Computed values

Calculations on intermetallic PtIn3 in I4/mmm with PET-OMat-S (machine-learned potential) yield a volume of 22 A^3/atom.

With DD-RSH-CAM, we obtain for HgBrI in Cmc21 (at 2 GPa) a strong-absorption onset (α = 10 μm⁻¹) of 3.920 eV, a reflectance at 589 nm of 16.04 %, a real part of the complex refractive index at 589 nm of 2.336, a k at 589 nm of 0.000, a real part of the complex refractive index at 193 nm of 2.798 and a k at 193 nm of 1.302.

Calculations on the molybdenum niobium arsenide MoNbAs3 in C2/m with r²SCAN yield an E_form of -0.4 eV/atom.

With HISS, we obtain for intermetallic FePt2Ni in P4/mmm (biaxial ε∥ = +1.5%, (001) plane) a mean density of states in a window of roughly ±0.2 eV centred on EF of 0.205 states/eV per atom, a spin polarization ratio near the Fermi energy of -34.05 % and a maximum atom-resolved spin moment of 3.760 μB.

With LDA, we obtain for In4GaAs3Sb2 in Imm2 a mean density of states in a window of roughly ±0.2 eV centred on EF of 0.550 states/eV per atom.

Calculations on the platinum lead phosphide Pt5PbP in P4/mmm with HSE06 yield a mean density of states in a window of roughly ±0.2 eV centred on EF of 0.249 states/eV per atom.

With GGA-PBEsol, we obtain for Ruddlesden–Popper Sr3Ti2O7 in I4/mmm (biaxial ε∥ = +1.5%, (100) plane) a volume of 13 A^3/atom. As measured, unstrained Sr3Ti2O7 (I4/mmm) has a volume of 12.92 Å³/atom (diffraction).

Calculations on C8H9NSe in P-1 with HSE06+D3(BJ) yield a calculated band gap of 2.9 eV.

Calculations on intermetallic Sr3CaAu6Ag2 in F222 with LDA yield a mean density of states in a window of roughly ±0.4 eV centred on EF of 0.342 states/eV per atom.

Calculations on intermetallic Nb2Co in P-3m1 with GGA-PBEsol yield a mean density of states in a window of roughly ±0.2 eV centred on EF of 0.898 states/eV per atom, a spin polarization ratio near the Fermi energy of 29.73 % and a maximum atom-resolved spin moment of 0.961 μB.

With MS-B86bl, we obtain for GaB5N3P3 in Cm a mean density of states in a window of roughly ±0.4 eV centred on EF of 0.136 states/eV per atom.

Calculations on intermetallic Sc2RuPd in Fm-3m with HSE06 yield a mean density of states in a window of roughly ±0.2 eV centred on EF of 0.242 states/eV per atom and a mean Fermi speed of 6.647 10⁵ m/s.

Calculations on cubic magnesium germanide with HSE06 yield a calculated band gap of 0.5 eV. In experiments on it, the band gap is 0.54 eV (polycrystal).

Calculations on the magnesium tantalum oxide Mg4Ta2O9 in P3 with r²SCAN (remark: doubtful: it includes the strain energy of another functional's geometry) yield an E_form of -2.8 eV/atom.

Calculations on Ba2Au3P3 in Immm with MACE-MPA-0 (machine-learned potential) yield an E_form of -0.6 eV/atom.

With HSE06, we obtain for Cd3HgZn3S7 in R3m a volume of 23 A^3/atom.

Calculations on Al4PSb3 in R3m with PBEsol0 yield a calculated band gap of 1.5 eV.

Calculations on K2MgCl2I2 in I4/mmm (at 2 GPa) with G0W0+BSE yield a reflectance at 589 nm of 9.383 % and a real part of the complex refractive index at 589 nm of 1.883.

Calculations on the iron aluminum silicide FeAlSi in C2/m with GGA-PBEsol yield a calculated density of 4.564 g/cm^3, an average nearest-neighbor distance of 2.362 angstrom, a length of lattice vector a of 6.950 angstrom, a cell parameter along the b axis of 3.887 angstrom, a c of 6.845 angstrom and an angle β between the conventional lattice vectors a and c of 119.2 deg.

With PET-OMat-S (machine-learned potential), we obtain for PtPd6Cu in P4/mmm an E_form of 0.0 eV/atom.

Calculations on AuGaOS in P21/c with r²SCAN yield a volume of 19 A^3/atom.

With HSE06+D3(BJ), we obtain for C22H14N2 in P21/c (under 2 GPa pressure) a lowest optical phonon frequency at Γ (imaginary shown as negative) of 49.46 cm⁻¹.

Calculations on intermetallic MgCd2Sc6Al3 in C2/m (at the lattice parameters of MgCd2Sc6In3) with MACE-MPA-0 (machine-learned potential) yield a bulk modulus B0 of 50 GPa.

With Stillinger-Weber (force field), we obtain for the cadmium mercury zinc sulfide CdHg2Zn2S5 in R3m (remark: without LO-TO splitting) an ω_max(Γ) of 447 cm⁻¹.

With SevenNet-l3i5 (machine-learned potential), we obtain for the lanthanum nickel copper silicide La2Ni4CuSi3 in P-4m2 an E_form of -0.7 eV/atom.

Calculations on TiTeSe2 in Pm (ε = +3.6% along [100], all other strain components zero) with mBEEF (remark: doubtful: the average over energy may be far from the value at the Fermi level itself, and can even change the other way) yield a mean density of states in a window of roughly ±0.2 eV centred on EF of 0.174 states/eV per atom.

Calculations on wolframite-type scandium tantalate in P2/c ([010] axis strained uniaxially by +2.4%) with HSE06 yield a calculated band gap of 5.7 eV.

With LAK, we obtain for the barium iron lead oxide Ba2FePbO6 in Fm-3m (under 9 GPa pressure) (remark: not the ground state) a net magnetization of 0.4 μB per atom.

Calculations on intermetallic NiPt in P2/m ([001] axis strained uniaxially by +3%) with GGA-PBEsol yield a length of lattice vector a of 6.378 angstrom, a cell parameter along the b axis of 2.650 angstrom, a c of 9.253 angstrom, a calculated density of 16.17 g/cm^3, an average nearest-neighbor distance of 2.557 angstrom and a shortest bond length from Pt to its first coordination sphere of 2.526 angstrom.

Calculations on intermetallic Ta5Nb4 in I4/mmm ([001] axis strained uniaxially by -3%) with r²SCAN yield an average strain perpendicular to the loading direction of 1.139 %.

Calculations on the iron nickel silicide Fe5Ni4Si3 in Imm2 (83% unlike-species pairs, Imm2 ordering) with r²SCAN (remark: doubtful: it includes the strain energy of another functional's geometry) yield an E_form of -0.1 eV/atom.

Calculations on C2H9N4O4As in Cc (under 1.5 GPa pressure) with HSE06+D3(BJ) yield a calculated direct band gap of 6.413 eV.